Simulation summary

formula; symmetry; case; functional; remark; ionisation energy [eV]; measured
B6O13Zn4; I-43m; (110) surface; DFT (r2SCAN); -; 6.17; -
monoclinic NbO4Sm; -; (010) surface; DFT (r2SCAN); 4f levels left out; 7.52; -
S4SrTiTl2; P21212; (011) surface; r2SCAN+rVV10; -; 5.49; -
Mg3S4V; P63/mmc; (11-20) surface; r2SCAN+rVV10; -; 4.15; -
CsF3Pb; Amm2; (010) surface; r2SCAN+rVV10; -; 5.57; -
InO6Sb3; Pbca; (100) surface; r2SCAN+rVV10; -; 6.10; -
Cu2Ta4O11; C2/c; (10-1) surface; r2SCAN+U; -; 6.09; -
HfLi2P2; P-3m1; (0001) surface; r2SCAN+rVV10; -; 2.54; -
CoKMn2O6; Cmcm; (001) surface; r2SCAN+U; -; 3.66; -
FLaO2Zn; Pnma; (121) surface; DFT (r2SCAN); -; 5.22; -
anatase HfO2; I41/amd; (101) surface; DFT (r2SCAN); -; 7.48; -
orthorhombic-I O2Zr; -; (121) surface; DFT (r2SCAN); -; 7.05; -
O5Rb3Re; P212121; (010) surface; DFT (r2SCAN); -; 4.30; -
chalcopyrite BeSiAs2; I-42d; (110) surface; DFT (r2SCAN); -; 5.45; -
Al2C3Y2; R-3m; (01-15) surface; DFT (r2SCAN); -; 3.21; -
MgFeScO4; P4122; (110) surface; r2SCAN+U; -; 5.66; -
Al6SiTe3O20; Cmmm; (100) surface; DFT (r2SCAN); -; 7.24; -
Al2LiN4V; Pmn21; (110) surface; DFT (r2SCAN); -; 5.50; -
LiNbO3-type O3SnZn; R3c; (11-20) surface; DFT (r2SCAN); -; 7.21; -
ordered In0.25Ga0.75S; P63/mmc; (0001) surface; r2SCAN+rVV10; -; 6.21; -
rock-salt GeSe; -; (100) surface; DFT (r2SCAN); -; 4.39; GeSe (orthorhombic layered, Pnma): ionisation energy 5.12 eV ((100) face, UPS)
B4O12Si3; C2; (001) surface; r2SCAN+rVV10; -; 8.25; -
GeLi2P4Zn3; I-42m; (102) surface; DFT (r2SCAN); -; 4.65; -
KTe4Y; P4/nbm; (001) surface; r2SCAN+rVV10; -; 1.56; -